Calculations on rhombohedral SiBr3 [R-3, no. 148] with TASK yield a computed Eg (direct) of 5.801 eV.
With HSE12s, we obtain for monoclinic LaInO3 [P21/m, no. 11] a computed Eg (direct) of 4.421 eV.
With DFT (LDA), we obtain for InScN2 [I-42d] a computed Eg (direct) of 2.398 eV.
Calculations on tetragonal Ga2SiTe [I-42d, no. 122] (uniaxial [001] strain of +1%) with TPSSh yield a computed Eg (direct) of 1.566 eV.
With hybrid DFT (HSE06), we obtain for wolframite-type ScTaO4 (biaxially strained by +0.75% in the (010) plane) a computed Eg (direct) of 5.748 eV, a total energy per atom referenced to zero strain of 1.389 meV atom⁻¹ and a mean in-plane stress (negative in compression) of 2.551 GPa.
With AM05, we obtain for orthorhombic CaZr2TeO8 [Cmmm, no. 65] a computed Eg (direct) of 2.669 eV.
Calculations on trigonal Lu2O2Te [P-3m1, no. 164] (ε_biax = +1% in the (10-10) plane, all other strains zero) with hybrid DFT (HSE06) yield a computed Eg (direct) of 1.025 eV, a total energy per atom referenced to zero strain of 2.907 meV atom⁻¹ and a mean in-plane stress (negative in compression) of 2.535 GPa.
With hybrid DFT (HSE06), we obtain for rhombohedral ordered In0.8Al0.2N [R3m, no. 160] a computed Eg (direct) of 0.959 eV.
Calculations on monoclinic Cu2CdSnSSe3 [Cm, no. 8] (uniaxial [010] strain of +2%) with DFT (r2SCAN) (remark: doubtful: the gap is so narrow that the bands may be crossed or inverted) yield a computed Eg (direct) of 0.041 eV.
With TASK, we obtain for tetragonal Sr2SeH2 [I4/mmm, no. 139] a computed Eg (direct) of 3.825 eV.
With WC, we obtain for zinc-blende AlAs [F-43m] (+1.5% biaxial strain in the (110) plane) a computed Eg (direct) of 1.573 eV. Experiment gives unstrained AlAs (F-43m) a smallest direct gap of 3.0 eV (approximate).
Calculations on tetragonal Ba2AsCl [P4/mmm, no. 123] with hybrid DFT (HSE06) yield a computed Eg (direct) of 0.397 eV.
Calculations on rhombohedral TlPbTeI [R3m, no. 160] with hybrid DFT (HSE06) yield a computed Eg (direct) of 1.578 eV.
With DFT (r2SCAN), we obtain for cubic Mg3NF3 [Pm-3m, no. 221] a computed Eg (direct) of 4.525 eV.
Calculations on tetragonal B4PAsSb2 [I-42m, no. 121] (ε_biax = +3% in the (001) plane, all other strains zero) with HSE12 yield a computed Eg (direct) of 1.531 eV.
With hybrid DFT (HSE06), we obtain for rhombohedral NaBiS2 [R-3m, no. 166] (lattice fixed to that of NaBiSe2) a computed Eg (direct) of 2.265 eV. As measured, NaBiS2 (alloy, Fm-3m) has a band gap of 1.4 eV (nanostructure, optical absorption).
Calculations on trigonal ordered Mg0.5Cd0.25Hg0.25Te [P3m1, no. 156] (biaxially strained by +2% in the (0001) plane) with hybrid DFT (HSE06) yield a computed Eg (direct) of 1.241 eV, a total energy per atom referenced to zero strain of 5.961 meV atom⁻¹ and a mean in-plane stress (negative in compression) of 1.355 GPa.
With GLLB-SC, we obtain for MgHgZn2Se4 [P-4m2] a computed Eg (direct) of 1.586 eV.
Calculations on orthorhombic ordered Sc0.5Ga0.5N [Cmmm, no. 65] with hybrid DFT (HSE06) yield a computed Eg (direct) of 2.232 eV.
With hybrid DFT (HSE06), we obtain for trigonal Sr2CaSe3 [P-3m1, no. 164] a computed Eg (direct) of 3.817 eV and an orientationally averaged effective hole mass (harmonic average) of 0.424 mₑ.
Calculations on ZrSiO4 [I41/amd] (+4.5% biaxial strain in the (110) plane) with DFT (r2SCAN) yield a computed Eg (direct) of 5.126 eV.
Calculations on Ga2AlBP4 [R3m] with HSE12s yield a computed Eg (direct) of 1.656 eV.
With evGW0@r2SCAN, we obtain for rhombohedral CsBiS2 [R3m, no. 160] a computed Eg (direct) of 2.527 eV. As measured, CsBiS2 (β, CsSbS2 type, P21/c) has a band gap of 1.43 eV.
With rev-vdW-DF2, we obtain for CsSrIrH6 [F-43m] (on the lattice of CsBaIrH6) a computed Eg (direct) of 2.815 eV.